Experiment gives S2W (P63/mmc) a volume of 17.68 Å³/atom (diffraction). With rev-vdW-DF2, we obtain for tungstenite (S2W) [#194] a mean atomic volume of 18.0 A^3/atom.
With WC, we obtain for LaPd2Sb2 [#129] an electronic DOS in a window of about ±0.4 eV centered on the Fermi energy of 0.402 states/eV per atom.
With PBE+D3(BJ), we obtain for a 2D form of Se8Sn2TiZr [#10] (2-layer slab) a vacuum work function of 5.72 eV.
Measurements on bulk ZrO2 (tetragonal, P42/nmc) find a band gap of 5.8 eV. Calculations on the (100) surface of ZrO2 [P42/nmc] (3.6 Å film) with HSE06@PBE yield a calculated band gap of 5.39 eV.
Experimentally, CFeO3 (R-3c) has a formation enthalpy of -178.7 kcal/mol, or -1.55 eV/atom (siderite, 298 K). Calculations on siderite (CFeO3) [#167] with PBE yield a ΔEf of -1.19 eV/atom.
With PET-OMAD-S+D3(BJ) (machine-learned potential), we obtain for Ti on the Nb site (TiNb) in As3NbPTa3 [#5] (sublattice concentration 1/4) an energy of substitution of -0.49 eV.
With BLYP, we obtain for Ca3F6MgO [#31] (remark: doubtful: it includes the strain energy of another functional's geometry) a ΔEf of -3.74 eV/atom.
Calculations on a 2D form of Cl3Cr with SCAN yield a magnetic moment per atom of 0.75 μB per atom.
As measured, HLi (Fm-3m) has a static permittivity of 13.2 (298 K, 6Li isotope). With r²SCAN, we obtain for rock-salt HLi a static dielectric constant κ of 13.6.
With PBE, we obtain for a sheet of HfZrSe2S2 (remark: doubtful: it includes the strain energy of another functional's geometry) a ΔEf of -1.45 eV/atom.
Calculations on face-centered cubic Ti(110) surface (14.3 Å slab) with WC yield an electronic DOS in a window of about ±0.2 eV centered on the Fermi energy of 1.614 states/eV per atom.
With PBEsol, we obtain for CdO3SZn3 [#6] a mean atomic volume of 14.7 A^3/atom.
Calculations on Si on the P site (SiP) in AsNbPTa [#44] (doped with 20% silicon) with r2SCAN+rVV10 yield an electronic DOS in a window of about ±0.4 eV centered on the Fermi energy of 0.263 states/eV per atom.
Calculations on N2OSiTi [#8] with LDA (remark: doubtful: it includes the strain energy of another functional's geometry) yield a ΔEf of -1.95 eV/atom.
With PBE, we obtain for HfO4Zr(010) surface [#11] (7.2 Å slab) an E_vac − E_VBM of 5.94 eV.
Calculations on CoFeMn [#107] with PBEsol yield an electronic DOS in a window of about ±0.2 eV centered on the Fermi energy of 1.211 states/eV per atom, an average Fermi velocity of 2.767 10⁵ m/s, a spin polarization ratio near the Fermi energy of 28.61 %, a Voigt–Reuss–Hill shear modulus of 93.73 GPa, a Hill Young's modulus EH of 233.7 GPa and a c11 of 231.9 GPa.
Calculations on CoFe2Mn(110) surface [#123] (5.9 Å slab) with PBEsol yield a surface energy γ of 2.98 J m⁻².
Calculations on wurtzite AlP(11-20) surface [#186] (11.6 Å slab) with HSE06@PBE yield an E_vac − E_CBM of 3.69 eV.
Calculations on hexagonal close-packed Ag with r²SCAN yield an electronic DOS in a window of about ±0.2 eV centered on the Fermi energy of 0.273 states/eV per atom and an average Fermi velocity of 13.70 10⁵ m/s.
Calculations on Ba2O6RuTi [#123] with SevenNet-0 (machine-learned potential) yield a ΔEf of -2.46 eV/atom.
With PBEsol, we obtain for the (001) surface of AlTaO4 [P2/c] (7.3 Å film) a nearest-neighbor distance averaged over all atoms of 1.864 Å, an extent of the slab's atomic coordinates along the surface normal of 6.527 Å and a closest atom–atom distance of 1.829 Å.
With PBE0, we obtain for a neutral Si vacancy (VSi) in LuO7ScSi2 [#5] (33-atom supercell) a calculated HOMO-LUMO energy gap ΔEHL of 3.467 eV, a net spin magnetisation per cell of 4 Bohr magnetons and a largest on-site spin moment of 0.909 Bohr magnetons.
Calculations on the (100) surface of anhydrite (CaSO4) [Cmcm] (3.5 Å film) with r²SCAN yield an E_vac − E_CBM of 1.59 eV.
With LDA, we obtain for ClLi4N(11-20) surface [#166] (5.4 Å slab) a calculated band gap of 1.38 eV.